| Formula | Symmetry | Case | experimental value | Theory | V/N [Å³/atom] |
|---|---|---|---|---|---|
| Ga3In2Bi5 | I-4m2 | - | - | r2SCAN | 34.6 |
| AlMoTi2N2 | Imm2 | - | - | HSE06 | 11.9 |
| In3AgSb2Te2 | P-4m2 | +2% isotropic strain within the (001) plane | - | r2SCAN | 35.2 |
| W2AuPd3 | Pmm2 | - | - | HSE06 | 15.1 |
| HgIn2Se4 | P-42m | - | HgIn2Se4 (I-4): volume 28.00 Å³/atom (diffraction) | AM05 | 29.1 |
| TiWS2Se2 | P-6m2 | - | - | rVV10 | 20.5 |
| C3Si | Pmma | - | - | HSE06 | 7.9 |
| Ru2W3Ta | Cmmm | - | - | PBEsol | 15.3 |
| GaO | I4/mmm | - | - | LDA | 13.3 |
| ZnAgPO4 | I-4 | +0.8% isotropic strain within the (001) plane | unstrained ZnAgPO4 (P21/c): volume 14.08 Å³/atom (296 K, diffraction) | HSE06 | 14.5 |
| GeSi9C2 | Pmm2 | under uniaxial strain of +0.8% in the [100] direction | - | PBEsol | 16.5 |
| V2Zr2CN | P2/m | - | - | HSE06 | 13.3 |